Simulation summary

| formula | symmetry | experiment | theory | result |
|---|---|---|---|---|
| Be1 S4 Zn3 | I-42m | - | HSE06 | calculated direct gap Eg^dir 4.05 eV |
| MgCdSe2 | Pna21 | - | HSE06 | calculated direct gap Eg^dir 2.64 eV |
| Bi1 O1 S1 | I4/mmm | - | HSE06 | calculated direct gap Eg^dir 1.77 eV; calculated SOC-corrected band gap 0.95 eV |
| As4 Ge1 Hg2 Si1 | I-4 | - | HSE06 | calculated direct gap Eg^dir 0.10 eV |
| K2Ge2O5 | Cc | - | HSE06 | calculated direct gap Eg^dir 4.90 eV; density 3.26 g cm⁻³; energy relative to the most stable decomposition products 4 meV/atom |
| P2 S7 Zr1 | Fddd | - | HSE06 | calculated direct gap Eg^dir 2.54 eV |
| Li2 S4 Si1 Sn1 | I-42m | - | HSE06 | calculated direct gap Eg^dir 2.57 eV |
| Ga4 K1 Na3 Se6 | C2/m | - | HSE06 | calculated direct gap Eg^dir 2.13 eV; calculated SOC-corrected band gap 2.11 eV |
| Si3As4 | P-43m | - | HSE06 | calculated direct gap Eg^dir 0.99 eV; calculated SOC-corrected band gap 0.88 eV |
| Li1 S3 Sr1 Y1 | Pnma | - | r2SCAN | calculated direct gap Eg^dir 2.39 eV |
| Ga1 N2 Y1 | Pmc21 | - | HSE06 | calculated direct gap Eg^dir 2.39 eV |
| germanium | - | density = 5.3267 g/cm³ (diamond, 300 K) | r2SCANh | calculated direct gap Eg^dir 0.89 eV; density 5.33 g cm⁻³; energy relative to the most stable decomposition products -2 meV/atom |
| Sb1 Sc1 Te3 | Pnma | - | HSE06 | calculated direct gap Eg^dir 1.18 eV |
| zinc-blende InSb | F-43m | band gap = 0.16 eV, band gap = 0.18 eV (zincblende, 298 K), density = 5.78 g/cm³ (cubic) | HSE06+D3 | calculated direct gap Eg^dir 0.61 eV; calculated SOC-corrected band gap 0.35 eV; density 5.88 g cm⁻³; energy relative to the most stable decomposition products -110 meV/atom |
| Gd2ZrO5 | Cmcm | - | HSE06 | calculated direct gap Eg^dir 5.59 eV; calculated SOC-corrected band gap 5.46 eV |
| As4 O15 V2 | P21 | - | HSE06 | calculated direct gap Eg^dir 3.73 eV |